Simulation summary

Compound & Space group & System & Method & Result & experimental value \\
\hline
rhombohedral SrZrPd$_{2}$Sb$_{2}$ & No. 160 & Au$_\text{Pd}$ center (8-fold site), 12.5% Au substitution & PBEsol & cell parameter a 4.556 Å; c-axis lattice parameter 23.97 Å; average distance from the dopant site to its 8 nearest neighbors 2.864 Å; ΔV$_{atom}$/V$_{atom}$ 1.135 % & - \\
Ti3C2Ge & P63/mmc & Nb substituting for Ti (6-fold site), 1 in 24 & PBEsol & cell parameter a 3.068 Å; c-axis lattice parameter 17.73 Å; average distance from the dopant site to its 6 nearest neighbors 2.203 Å; ΔV$_{atom}$/V$_{atom}$ 0.430 % & - \\
In2B2AsP3 & Pm & Cd substituting for In (next to 4 P), 12.5% Cd & r2SCAN & cell parameter a 6.394 Å; unit-cell parameter b 3.676 Å; c-axis lattice parameter 6.705 Å; average distance from the dopant site to its 4 nearest neighbors 2.478 Å; ΔV$_{atom}$/V$_{atom}$ -1.113 % & - \\
hexagonal CdZnS$_{2}$ & No. 186 & - & PBE & cell parameter a 4.011 Å; c-axis lattice parameter 13.24 Å; density ρ 4.356 g/cm3; mean NN distance 2.410 Å; separation of the closest pair of atoms 2.346 Å & - \\
PtTeSe & - & 2D sheet & PBEsol & cell parameter a 3.840 Å; mean NN distance 2.578 Å; thickness excluding van der Waals radii 2.671 Å; mean nearest-neighbour (NN) distance of tellurium for a coordination number of 3 2.621 Å & - \\
zinc-blende mercury telluride & - & - & PBEsol & cell parameter a 6.517 Å; density ρ 7.876 g/cm3; mean NN distance 2.822 Å; separation of the closest pair of atoms 2.822 Å & a = 6.47 Å (diffraction), density = 8.08 g/cm³ (single crystal, 298 K) \\
rhombohedral IrCoSi$_{4}$ & No. 166 & - & PBEsol & cell parameter a 3.853 Å; c-axis lattice parameter 19.39 Å; density ρ 7.265 g/cm3; mean NN distance 2.314 Å; separation of the closest pair of atoms 2.258 Å & - \\
rhombohedral zinc metastannate & No. 155 & - & PBE & cell parameter a 5.346 Å; c-axis lattice parameter 14.42 Å & - \\
orthorhombic W$_{2}$GeSi$_{3}$ & No. 38 & - & PBE & cell parameter a 4.606 Å; unit-cell parameter b 4.610 Å; c-axis lattice parameter 7.970 Å & - \\
pyrite iridium oxide & - & - & r2SCAN & cell parameter a 4.881 Å & - \\
HfTiCl8 & P2 & S substituting for Cl (site 4 of 4), 1 in 24 & PBE+D3(BJ) & cell parameter a 6.065 Å; unit-cell parameter b 7.305 Å; c-axis lattice parameter 6.245 Å; average distance from the dopant site to its 2 nearest neighbors 2.520 Å; ΔV$_{atom}$/V$_{atom}$ -0.388 % & - \\
hexagonal rhodium monoboride & No. 194 & C$_\text{B}$ center, 1-in-16 replacement & PBEsol & cell parameter a 3.357 Å; c-axis lattice parameter 4.080 Å; average distance from the dopant site to its 8 nearest neighbors 2.148 Å; ΔV$_{atom}$/V$_{atom}$ -0.060 % & - \\
trigonal W$_{2}$S$_{3}$Se & No. 156 & P$_\text{S}$ center (site 3 of 3), 1-in-12 replacement & rVV10 & cell parameter a 3.262 Å; c-axis lattice parameter 12.49 Å; average distance from the dopant site to its 3 nearest neighbors 2.453 Å; ΔV$_{atom}$/V$_{atom}$ -0.413 % & - \\
W3GeSi5 & Fmm2 & Bi substituting for Si (next to 3 Ge, 2 Si and 5 W), 1 in 15 & PBE & cell parameter a 4.652 Å; unit-cell parameter b 13.95 Å; c-axis lattice parameter 8.070 Å; average distance from the dopant site to its 10 nearest neighbors 2.772 Å; ΔV$_{atom}$/V$_{atom}$ 3.958 % & - \\
trigonal Ge$_{5}$Sn$_{3}$ & No. 156 & - & PBE & cell parameter a 4.309 Å; c-axis lattice parameter 14.12 Å & - \\
rhombohedral InGaSSe & No. 160 & Mg$_\text{In}$ center, 1-in-7 replacement & PBE+D3(BJ) & cell parameter a 3.821 Å; c-axis lattice parameter 23.68 Å; average distance from the dopant site to its 4 nearest neighbors 2.552 Å; ΔV$_{atom}$/V$_{atom}$ -1.057 % & - \\
orthorhombic Fe$_{2}$OSe & No. 65 & As$_\text{O}$ center, 1-in-8 replacement & PBEsol & cell parameter a 5.723 Å; unit-cell parameter b 5.365 Å; c-axis lattice parameter 3.535 Å; average distance from the dopant site to its 4 nearest neighbors 2.216 Å; ΔV$_{atom}$/V$_{atom}$ 2.951 % & - \\
tetragonal indium monotelluride & No. 140 & Br$_\text{Te}$ center, +1% biaxial strain in the (001) plane, 1/16 doping & PBEsol & cell parameter a 8.416 Å; c-axis lattice parameter 7.024 Å; average distance from the dopant site to its 2 nearest neighbors 2.795 Å; ΔV$_{atom}$/V$_{atom}$ 0.372 % & - \\
tetragonal K$_{2}$Mg$_{5}$Sn$_{3}$ & No. 139 & - & PBEsol & cell parameter a 4.928 Å; c-axis lattice parameter 23.34 Å & - \\
KAlF4 & I-4m2 & Sr substituting for K, 1 in 8 & PBE & cell parameter a 7.281 Å; c-axis lattice parameter 3.895 Å; average distance from the dopant site to its 8 nearest neighbors 2.639 Å; ΔV$_{atom}$/V$_{atom}$ 2.522 % & - \\
ScAgGe & - & (10-10) film, about 8 Å thick (on the ordered crystal's own axes) & PBEsol & cell parameter a 3.995 Å; unit-cell parameter b 6.811 Å; mean NN distance 2.658 Å; thickness excluding van der Waals radii 6.198 Å & - \\
trigonal BaCd$_{2}$P$_{2}$ & No. 164 & - & PBE & cell parameter a 4.453 Å; c-axis lattice parameter 7.609 Å & a = 4.402 Å (powder, Guinier X-ray diffraction) \\
trigonal barium disilicide & - & La$_\text{Ba}$ center, 1-in-9 replacement & PBE & cell parameter a 4.085 Å; c-axis lattice parameter 5.228 Å; average distance from the dopant site to its 6 nearest neighbors 3.249 Å; ΔV$_{atom}$/V$_{atom}$ -2.138 % & - \\
monoclinic B$_{6}$P$_{5}$N & No. 8 & - & r2SCAN & cell parameter a 5.377 Å; unit-cell parameter b 9.321 Å; c-axis lattice parameter 5.372 Å & - \\